orthorhombic NiO$_5$SrY$_2$ in Immm by r²SCAN+U → largest atomic moment 1.60 μB, magnetisation 0.00 T, lead of parallel spins over the best other order -62 meV per magnetic atom
monoclinic N$_3$VW in C2/c by r²SCAN (remark: the magnetic order is undecided) → largest atomic moment 0.32 μB, magnetisation 0.09 T, size of the spin polarisation at Fermi level 10 %, lead of parallel spins over the best other order 0.0 meV per magnetic atom
orthorhombic CoMnO$_4$Ti in Imma by r²SCAN+U → largest atomic moment 4.13 μB, magnetisation 0.30 T, lead of parallel spins over the best other order -50 meV per magnetic atom
cubic CrKSe$_2$ in Fd-3m by r²SCAN+rVV10 → largest atomic moment 3.10 μB, magnetisation 0.38 T, lead of parallel spins over the best other order 28 meV per magnetic atom; vs expt.: CrKSe2 (R-3m): saturation moment per atom = 0.6825 μB (in a saturating field, 2 K, vibrating-sample magnetometry)
orthorhombic Au$_2$IrO$_3$ in Pmn2$_1$ by r²SCAN (remark: the magnetic order is undecided) → largest atomic moment 0.22 μB, magnetisation 0.01 T, size of the spin polarisation at Fermi level 3 %, lead of parallel spins over the best other order 0.0 meV per magnetic atom
tetragonal FeSi$_3$ in P4/nmm by r²SCAN (remark: the magnetic order is undecided) → largest atomic moment 0.46 μB, magnetisation 0.00 T, size of the spin polarisation at Fermi level 0.00 %, lead of parallel spins over the best other order -3 meV per magnetic atom
Ti3Mn4AlH in I-4m2 by r²SCAN → largest atomic moment 3.36 μB, magnetisation 0.00 T, size of the spin polarisation at Fermi level 0.00 %
RuWO5 in P21 by r²SCAN+rVV10 → largest atomic moment 0.94 μB, magnetisation 0.00 T, size of the spin polarisation at Fermi level 0.00 %, lead of parallel spins over the best other order -41 meV per magnetic atom
tetragonal FeMn$_2$S$_3$ in P4/nmm by GGA-PBEsol → largest atomic moment 3.42 μB, magnetisation 0.00 T, size of the spin polarisation at Fermi level 0.00 %, lead of parallel spins over the best other order -83 meV per magnetic atom
orthorhombic Cu$_2$IrO$_4$ in Imma by r²SCAN → largest atomic moment 0.44 μB, magnetisation 0.12 T, size of the spin polarisation at Fermi level 43 %
tetragonal CoGeNi$_5$Te$_2$ in I4mm by r²SCAN → largest atomic moment 1.79 μB, magnetisation 0.00 T, size of the spin polarisation at Fermi level 0.00 %, lead of parallel spins over the best other order -14 meV per magnetic atom
Ca3Ti3Cu4 in P63/m by r²SCAN (remark: the magnetic order is undecided) → largest atomic moment 0.81 μB, magnetisation 0.00 T, size of the spin polarisation at Fermi level 0.00 %, lead of parallel spins over the best other order -2 meV per magnetic atom
orthorhombic CoNSr in Cmcm by r²SCAN → largest atomic moment 1.51 μB, magnetisation 0.00 T, lead of parallel spins over the best other order -5 meV per magnetic atom
monoclinic MoNb$_2$O$_7$ in C2/m by r²SCAN+rVV10 (remark: the magnetic order is undecided) → largest atomic moment 0.76 μB, magnetisation 0.05 T, size of the spin polarisation at Fermi level 23 %, lead of parallel spins over the best other order -3 meV per magnetic atom
trigonal In$_2$Ni$_2$O$_5$ in P-3 by r²SCAN+U → largest atomic moment 1.67 μB, magnetisation 0.00 T, lead of parallel spins over the best other order -49 meV per magnetic atom
BiInNbTe5 in P1 by r²SCAN+rVV10 (remark: the magnetic order is undecided) → largest atomic moment 0.28 μB, magnetisation 0.01 T, size of the spin polarisation at Fermi level 3 %, lead of parallel spins over the best other order 0.0 meV per magnetic atom
hexagonal BNiSe$_7$Y$_3$ in P6$_3$ by r²SCAN → largest atomic moment 1.30 μB, magnetisation 0.00 T, lead of parallel spins over the best other order -45 meV per magnetic atom
KCu2Cl4F in P-1 by r²SCAN → largest atomic moment 0.68 μB, magnetisation 0.00 T, lead of parallel spins over the best other order -10 meV per magnetic atom
monoclinic AsFe$_2$P in P2$_1$/m by GGA-PBEsol → largest atomic moment 0.77 μB, magnetisation 0.00 T, size of the spin polarisation at Fermi level 0.00 %
Th2Mo2O7 in Fd-3m by r²SCAN+U → largest atomic moment 1.81 μB, magnetisation 0.00 T, lead of parallel spins over the best other order -19 meV per magnetic atom
Li5Al2CrNb2O10 in R-3m by r²SCAN → largest atomic moment 2.36 μB, magnetisation 0.00 T, lead of parallel spins over the best other order -91 meV per magnetic atom
orthorhombic Ba$_2$CrFeO$_5$ in Ima2 by r²SCAN+U → largest atomic moment 3.63 μB, magnetisation 0.00 T, lead of parallel spins over the best other order -122 meV per magnetic atom
orthorhombic In$_2$O$_6$Ru in P2$_1$2$_1$2 by r²SCAN → largest atomic moment 1.08 μB, magnetisation 0.21 T, size of the spin polarisation at Fermi level 100 %, lead of parallel spins over the best other order 4 meV per magnetic atom
BaCuFeF6 in R-3m by r²SCAN+U (remark: the magnetic order is undecided) → largest atomic moment 4.06 μB, magnetisation 0.40 T, lead of parallel spins over the best other order 1 meV per magnetic atom
rhombohedral Ga$_2$S$_5$V$_2$ in R3m by r²SCAN → largest atomic moment 2.21 μB, magnetisation 0.00 T, lead of parallel spins over the best other order -207 meV per magnetic atom
CoNi2Cu in Fm-3m by r²SCAN → largest atomic moment 2.13 μB, magnetisation 0.83 T, size of the spin polarisation at Fermi level 66 %, lead of parallel spins over the best other order 35 meV per magnetic atom
rhombohedral CoPd$_3$S in R-3c by r²SCAN → largest atomic moment 1.85 μB, magnetisation 0.00 T, size of the spin polarisation at Fermi level 0.00 %, lead of parallel spins over the best other order -6 meV per magnetic atom
orthorhombic FeGaInN$_4$Y in Pca2$_1$ by r²SCAN → largest atomic moment 3.11 μB, magnetisation 0.00 T, lead of parallel spins over the best other order -494 meV per magnetic atom
Re2RuZn2P3 in I4mm by r²SCAN+rVV10 (remark: the magnetic order is undecided) → largest atomic moment 0.44 μB, magnetisation 0.06 T, size of the spin polarisation at Fermi level 31 %, lead of parallel spins over the best other order 0.0 meV per magnetic atom
monoclinic Cu$_3$O$_5$Zr in P2/c by r²SCAN → largest atomic moment 0.61 μB, magnetisation 0.00 T, lead of parallel spins over the best other order -44 meV per magnetic atom
rhombohedral Bi$_4$IrO$_9$ in R-3c by r²SCAN (remark: the magnetic order is undecided) → largest atomic moment 1.05 μB, magnetisation 0.00 T
CuCo2Se3 in P-3m1 by r²SCAN → largest atomic moment 1.86 μB, magnetisation 0.00 T, size of the spin polarisation at Fermi level 0.00 %, lead of parallel spins over the best other order -150 meV per magnetic atom